First-principles data

In5Al2N7 (space group R-3m); PET-MAD-S 1.6 (machine-learned potential); bulk elastic modulus 204 GPa
ZrTi3O8 (zirconium titanium oxide) (space group Cmmm), +1.5% shear strain between [100] and [010]; PBE; direction-averaged hole mass mh (harmonic mean) 2.617 mₑ
Ba2ZnTeO6 (space group Fm-3m); PBEsol (remark: doubtful); low-frequency dielectric constant 19
KNaSe (space group P4/nmm); PET-MAD-S 1.6+D3(BJ) (machine-learned potential); atomic volume 30 Å³ per atom [lab value: KNaSe (Pnma): volume = 28.00 Å³/atom (diffraction)]
HfZrN2 (space group P4/mmm); PBE (remark: without LO-TO splitting); highest-frequency Γ mode without LO–TO splitting 502 cm⁻¹
Ge3Si (space group P-4m2), -3% biaxial strain in the (100) plane; r2SCAN; atomic volume 21 Å³ per atom
Ba2TiSnO6 (barium titanium tin oxide) (space group P4/mmm), +2.4% uniaxial strain along [001]; PBEsol; computed electronic band gap 2.3 eV
GeSi7 (space group P-4m2); PBEsol; atomic volume 20 Å³ per atom